Computed values

GeSSe (P3m1, No. 156) | DFT (LDA) | lowest Γ-point phonon frequency excluding acoustic modes (imaginary reported as negative) 128.6 1/cm
WMoTe4 (P21/m), -3.6% uniaxial strain along [010] | r²SCAN+D3(BJ) | N(E) within ~0.4 eV of EF 0.270 states/eV per atom | energy relative to the unstrained structure 9.766 meV per atom | uniaxial stress σ (positive in tension) -3.049 GPa
RbAgCl2 (P-3m1, No. 164) | PET-OMat-S (machine-learned potential) (remark: without LO-TO splitting) | highest optical phonon frequency at Γ 165 1/cm
1T-HfS2 | GW (G₀W₀@PBE) | calculated band gap 1.81 eV [lab value: band gap = 1.99 eV (1T, CdI2-type, 300 K, optical absorption)]
GeSi3 (P3m1), +1% biaxial strain in the (10-10) plane | GW (G₀W₀@PBE) | calculated smallest valence-to-conduction band gap at the same k-point 1.154 eV
Y2Sc3Al2N7 (R3m, No. 160), +1% biaxial strain in (0001), no Poisson relaxation | DFT-PBEsol | average nearest-neighbor distance 2.234 Å | shortest Y–X distance (X in the first shell) 2.350 Å | maximum distance from Y to its first-shell neighbors 2.357 Å
CdCr2P2O10 (Fddd, No. 70) | PBE+U | E_f -2.28 eV per atom
IrCu2Al3 (Fmm2, No. 42) | DFT-PBEsol | calculated band gap 0.00 eV
CuZn3O4 (C2/m), -1.5% biaxial strain in the (001) plane | DFT (LDA) | V/N 9.3 Å³ per atom
TaNb7C4N4 (C2, No. 5), +2.4% biaxial strain in (001), no Poisson relaxation | DFT-r2SCAN | N(E) within ~0.4 eV of EF 0.548 states/eV per atom | energy relative to the unstrained structure 25.80 meV per atom | average in-plane stress (tensile positive) 14.75 GPa
AlYO3 (P3m1, No. 156) | MS2 | E_f -3.19 eV per atom [lab value: AlYO3 (perovskite, Pnma): formation enthalpy = -1813.4 kJ/mol, or -3.7589 eV/atom (298 K)]
CaCuOS (Pmmm, No. 47) | DFT-PBE | average vF 5.819 10⁵ m/s
SnCO4 (Cc, No. 9), (001) biaxial strain, ε = +1% | DFT-PBEsol | lattice parameter a 8.044 Å | unit-cell parameter b 4.953 Å | unit-cell parameter c 7.683 Å | crystal density 4.453 g cm⁻³ | average nearest-neighbor distance 1.486 Å | shortest C–X distance (X in the first shell) 1.369 Å
InGa2As3 (P6_3mc, No. 186), same cell size and shape as InGa2Sb3 | DFT-PBE | bulk elastic modulus 15 GPa
MnFeNi6 (P4/mmm, No. 123), -3.6% biaxial strain in (001), no Poisson relaxation | DFT (LDA) | N(E) within ~0.2 eV of EF 0.936 states/eV per atom | electron spin polarization in an energy window around EF -5.41 % | maximum site-projected spin moment 2.704 μB
ordered In0.5Al0.5N (Cm, No. 8), uniaxial [010] strain of +1.2% | HSE06@PBE | calculated band gap 2.26 eV [lab value: In0.5Al0.5N (alloy, wurtzite, P63mc): optical gap = 2.56 eV (film, sputtered on sapphire, degenerate n-type 10^20-10^21 cm-3, Burstein-Moss shifted)]
Al3PAs2 (P3m1, No. 156), same cell size and shape as Ga3PAs2 | r²SCAN+D3(BJ) | electron band mass 0.33 m_0
SnGe2S3 (Cm, No. 8) | DFT-PBEsol (remark: doubtful: it relaxed to a cell whose proportions differ from the given one's by over 8%) | Debye temperature (elastic) 271.6 K
Hg3SSeTe (P3m1) | Stillinger-Weber (force field) | V/N 28.7 Å³ per atom
SnZnO2 (P4mm) | RPBE (remark: doubtful: it includes the strain energy of another functional's geometry) | E_f -1.01 eV per atom
ordered ZnSe0.5Te0.5 (R3m, No. 160) | DFT-PBEsol | electron band mass 0.08 m_0
AgTaO3 (Pm-3m, No. 221) | DFT-PBE | crystal density 8.822 g cm⁻³ | average nearest-neighbor distance 2.159 Å | lattice parameter a 3.987 Å | average of the 12 shortest interatomic distances from the Ag site 2.819 Å [lab value: AgTaO3 (perovskite type): density = 9.244 g/cm³ (X-ray cell volume)]
Mn3Cr3O8 (R-3m, No. 166) | DFT-r2SCAN (remark: not the ground state) | magnetization M 1.64 μ_B/atom
La4Rh3 (I-43d, No. 220) | DFT-r2SCAN | lattice parameter a 8.986 Å | crystal density 7.912 g cm⁻³ | average nearest-neighbor distance 2.845 Å | shortest La–X distance (X in the first shell) 2.845 Å | maximum distance from La to its first-shell neighbors 2.845 Å [lab value: a = 8.961 Å (diffraction)]